Simulation summary

At the PET-OMat-S (machine-learned potential) level, MnNi3 in P4/mmm (uniaxial [001] strain of -1.6%) shows an atomic volume of 10.7 Å³ per atom. In the lab, unstrained MnNi3 (Pm-3m) shows a volume of 11.60 Å³/atom (diffraction).
According to MACE-MPA-0 (machine-learned potential), T′-Pr2CuO4 ((001) biaxial strain, ε = +0.5%) has an atomic volume of 14.3 Å³ per atom. In experiments on unstrained Pr2CuO4 (I4/mmm), the volume is 13.69 Å³/atom (diffraction).
According to PW91, ordered Sn0.5Si0.5O2 in Cmmm ((010) biaxial strain, ε = -0.75%) has an atomic volume of 10.3 Å³ per atom.
At the vdW-DF-cx level, wurtzite GaP shows an atomic volume of 20.8 Å³ per atom. Experimentally, GaP (F-43m) has a volume of 20.24 Å³/atom (diffraction).
According to SevenNet-0 (machine-learned potential), Fe3Co2Ni7 in P-4m2 ((001) biaxial strain, ε = +2.4%) has an atomic volume of 11.2 Å³ per atom.
According to PET-OMat-S (machine-learned potential), TiMnSi2 in P2_1 (uniaxial [001] strain of -1%) has an atomic volume of 13.3 Å³ per atom.
At the r2SCAN level, hexagonal GaN shows an atomic volume of 11.4 Å³ per atom. In experiments on it, the volume is 11.52 Å³/atom (diffraction).
According to SevenNet-0 (machine-learned potential), ordered SnSe0.75S0.25 in Pm-3m ((111) biaxial strain, ε = +1.2%) has an atomic volume of 27.3 Å³ per atom.
At the rev-vdW-DF2 level, ordered Sn0.5Ge0.5O in Pmn2_1 shows an atomic volume of 18.1 Å³ per atom.
At the PET-OMat-S (machine-learned potential) level, Hf3ZrCN3 in R3m (uniaxial [0001] strain of -1%) shows an atomic volume of 12.0 Å³ per atom.
At the PBE level, AuSbAsBr in P3m1 (pressurized to 2 GPa) shows an atomic volume of 24.1 Å³ per atom.
According to PBE+U, K3Ni2F9 in P6_3/mmc has an atomic volume of 15.2 Å³ per atom.
At the PET-OMat-S (machine-learned potential) level, HfWO5 in I4mm shows an atomic volume of 19.8 Å³ per atom.
At the PBEsol level, AlB2-type YSi2 ((0001) biaxial strain, ε = +2%) shows an atomic volume of 19.1 Å³ per atom. Measurements on unstrained YSi2 (P6/mmm) find a volume of 17.71 Å³/atom (diffraction).
At the r2SCAN level, CuBiS2 in R-3m shows an atomic volume of 19.8 Å³ per atom. In the lab, CuBiS2 (Pnma) shows a volume of 21.81 Å³/atom (diffraction).
According to PET-OMat-S (machine-learned potential), Mn4SnN4 in P-43m has an atomic volume of 13.2 Å³ per atom.
According to r2SCAN, Al2AsSb in R3m has an atomic volume of 26.1 Å³ per atom.
According to r2SCAN, ilmenite MgSnO3 (pressurized to 2.5 GPa) has an atomic volume of 11.1 Å³ per atom.
At the r2SCAN level, beta-MgPd3 shows an atomic volume of 15.2 Å³ per atom.
According to PBEsol, willemite-II Si3N4 ((001) biaxial strain, ε = +1%) has an atomic volume of 9.7 Å³ per atom. When unstrained Si3N4 (P63/m) is measured, the volume is 10.40 Å³/atom (295 K, diffraction).
According to PBE, Ti3AlGe2 in P6_3/mmc has an atomic volume of 18.1 Å³ per atom.
At the optB88-vdW level, wurtzite HgS in P6_3mc shows an atomic volume of 27.0 Å³ per atom. Experiment gives HgS (F-43m) a volume of 25.05 Å³/atom (diffraction).
According to PBE, Mg3ZnO4 in Pm-3m (+1.6% biaxial strain in the (001) plane) has an atomic volume of 9.9 Å³ per atom.
At the r2SCAN+rVV10 level, PtS2 in P-3m1 (uniaxial [1-100] strain of +3%) (remark: doubtful: it relaxed to a cell whose proportions differ from the given one's by over 8%) shows an atomic volume of 18.7 Å³ per atom. As measured, unstrained PtS2 (P-3m1) has a volume of 18.26 Å³/atom (diffraction).